GGA-PBEsol predicts that Hg2Mn3O8 (C2/m) has a volume of 11.6 Å³ per atom.
PET-OMAD-S+D3(BJ) (machine-learned potential) gives HfF2Cl2 (Cmmm, orthorhombic) a volume of 25.4 Å³ per atom.
r²SCAN gives Ti2Nb3Mo3 (Pmm2, orthorhombic) (under biaxial strain of +2.4% in the (010) plane) a volume of 16.9 Å³ per atom.
GGA-PBE predicts that CrFeCuGa (P4mm, tetragonal) (pressurized to 16 GPa) has a volume of 11.8 Å³ per atom.
GGA-PBE predicts that CsCu2Br3 (Cmcm, orthorhombic) (under biaxial strain of -2.4% in the (001) plane) has a volume of 31.6 Å³ per atom. Experimentally, unstrained CsCu2Br3 (Cmcm) has a volume of 29.52 Å³/atom (diffraction).
LDA predicts that gold(I) chloride (P4_2/ncm, tetragonal) has a volume of 22.9 Å³ per atom.
SevenNet-0 (machine-learned potential) predicts that β-Si3N4 (P63/m) (started as P63/m) has a volume of 10.6 Å³ per atom. Experiment gives it a volume of 10.39 Å³/atom (150 K, diffraction).
r²SCAN gives RuRhAl2 (P4/mmm, tetragonal) a volume of 13.3 Å³ per atom.
optB88-vdW predicts that Cs2TeBrF6 (Fm-3m) has a volume of 24.6 Å³ per atom.
PET-OMat-S (machine-learned potential) predicts that Bi2SbS3 (P-3m1, trigonal) has a volume of 24.7 Å³ per atom.
GGA-PBE gives Sr2TiRuO6 (P4/mbm, tetragonal) a volume of 12.3 Å³ per atom.
GGA-PBE predicts that PdPtCu6 (Fm-3m, cubic) has a volume of 12.9 Å³ per atom.
GGA-PBE predicts that PrCoP2 (Cmce, orthorhombic) has a volume of 17.8 Å³ per atom.
GGA-PBEsol gives Li2ZnO2 (P-3m1, trigonal) a volume of 8.7 Å³ per atom.
GGA-PBE gives GeSi3O8 (Cmmm) a volume of 8.4 Å³ per atom.
GGA-PBE gives Y2Sc3N5 (I4/mmm, tetragonal) a volume of 13.0 Å³ per atom.
GFN1-xTB (tight binding) predicts that HfGeSi4N8 (Pm, monoclinic) (uniaxially strained by +1.5% along [010]) has a volume of 12.3 Å³ per atom.
GGA-PBEsol predicts that Mg4GeSiO8 (P3m1, trigonal) (under biaxial strain of +1.5% in the (10-10) plane) has a volume of 10.9 Å³ per atom.
GFN1-xTB (tight binding) predicts that PtS (P42/mmc) (+3% biaxial strain in the (100) plane) has a volume of 18.8 Å³ per atom. Experiment gives unstrained PtS (P42/mmc) a volume of 18.36 Å³/atom (diffraction).
PET-MAD-S 1.6 (machine-learned potential) gives Pt2GeSi (Pmn2_1, orthorhombic) (under biaxial strain of +3% in the (001) plane) a volume of 16.3 Å³ per atom.
GGA-PBE predicts that Na4SiO4 (P-1) (-3% uniaxial strain along [010]) has a volume of 13.1 Å³ per atom. When unstrained Na4SiO4 (P-1) is measured, the volume is 12.71 Å³/atom (diffraction).
GGA-PBE gives ScV5Ge5 (C2/m) a volume of 14.9 Å³ per atom.
r²SCAN predicts that Ga2AlSb3 (C2/m, monoclinic) (under biaxial strain of -1% in the (001) plane) has a volume of 22.9 Å³ per atom.
PET-OMat-S (machine-learned potential) predicts that TaNb3VN5 (Cm, monoclinic) has a volume of 10.6 Å³ per atom.
r²SCAN+rVV10 predicts that cubic antiperovskite Ca3PbO (uniaxially strained by +2% along [110]) has a volume of 22.9 Å³ per atom. Experimentally, unstrained Ca3PbO (Pm-3m) has a volume of 22.77 Å³/atom (diffraction).
BLYP gives α-tin a volume of 40.0 Å³ per atom. As measured, it has a volume of 34.19 Å³/atom (diffraction).
PET-OMAD-S (machine-learned potential) predicts that MgZnO2 (Pm, monoclinic) (under biaxial strain of +1% in the (010) plane) has a volume of 12.0 Å³ per atom.
PET-OMat-S (machine-learned potential) predicts that SnGe (F-43m, cubic) has a volume of 30.0 Å³ per atom.
SevenNet-l3i5 (machine-learned potential) predicts that Co2Ni2GeSi3 (Pm, monoclinic) has a volume of 12.3 Å³ per atom.
GGA-PBEsol gives Cd3SSe2 (Immm, orthorhombic) a volume of 21.3 Å³ per atom.
LDA gives cubic germanium monosulfide (Fm-3m, cubic) a volume of 19.0 Å³ per atom. Measurements on GeS (Pnma) find a volume of 20.48 Å³/atom (diffraction).
LDA predicts that rock-salt strontium oxide (Fm-3m, cubic) has a volume of 16.4 Å³ per atom. In the lab, it shows a volume of 14.99 Å³/atom (diffraction).